DFT results

Crystal & Symmetry & Case & experimental value & Method & Result \\
\hline
Li₂CdSiS₂Se₂ & Cc & +1.5% biaxial strain in the (001) plane & - & r²SCAN & a-axis length 11.41 Å; b-axis length 8.057 Å; unit-cell parameter c 7.869 Å; density 3.458 g/cc; avg. NN distance rNN 2.305 Å; shortest Li–neighbor distance in the first coordination shell 2.405 Å \\
PbHgZnTe₃ & I4mm & - & - & r²SCAN & a-axis length 4.383 Å; unit-cell parameter c 18.20 Å; density 8.135 g/cc; avg. NN distance rNN 2.921 Å; shortest Te–neighbor distance in the first coordination shell 2.774 Å; largest Te–ligand distance in the first coordination shell 3.259 Å \\
C₈H₅NiS₅ & P2₁ & at 6 GPa & C8H5NiS5 (P21): a = 5.918, b = 7.933, c = 11.732 Å (293 K, X-ray diffraction, on the paper's own axes) & r2SCAN+D3(BJ) & a-axis length 5.374 Å; b-axis length 7.162 Å; unit-cell parameter c 11.01 Å; density 2.520 g/cc; avg. NN distance rNN 1.351 Å; shortest Ni–neighbor distance in the first coordination shell 2.035 Å \\
AgNi₈In₃ & R3m & at 10 GPa & - & r²SCAN & a-axis length 4.750 Å; unit-cell parameter c 23.25 Å; density 10.11 g/cc; avg. NN distance rNN 2.492 Å; shortest Ag–neighbor distance in the first coordination shell 2.761 Å; largest Ag–ligand distance in the first coordination shell 2.869 Å \\
Mn5CoNi & R3m & -1% biaxial strain in the (0001) plane & - & r²SCAN & a-axis length 2.419 Å; unit-cell parameter c 42.28 Å; density 9.119 g/cc; avg. NN distance rNN 2.411 Å; shortest Co–neighbor distance in the first coordination shell 2.401 Å; largest Co–ligand distance in the first coordination shell 2.480 Å \\
Au₂Cu & Cmcm & +1% biaxial strain in the (001) plane & - & r²SCAN & a-axis length 3.687 Å; b-axis length 12.49 Å; unit-cell parameter c 4.110 Å; density 16.05 g/cc; avg. NN distance rNN 2.711 Å; shortest Au–neighbor distance in the first coordination shell 2.703 Å \\
La₈Au₂Ag & C2/m & - & - & r²SCAN & a-axis length 19.32 Å; b-axis length 5.296 Å; unit-cell parameter c 7.192 Å; density 7.685 g/cc; avg. NN distance rNN 3.067 Å; angle between the a and c axes of the conventional cell 108.7 ° \\
hexagonal tungsten trioxide & P6/mmm & - & a = 7.298, c = 3.899 Å (diffraction); WO3 (α): density = 7.29 g/cm³ (theoretical (X-ray) density) & HSE & a-axis length 7.370 Å; unit-cell parameter c 3.790 Å; density 6.479 g/cc; avg. NN distance rNN 1.896 Å; shortest O–neighbor distance in the first coordination shell 1.895 Å; largest O–ligand distance in the first coordination shell 1.898 Å \\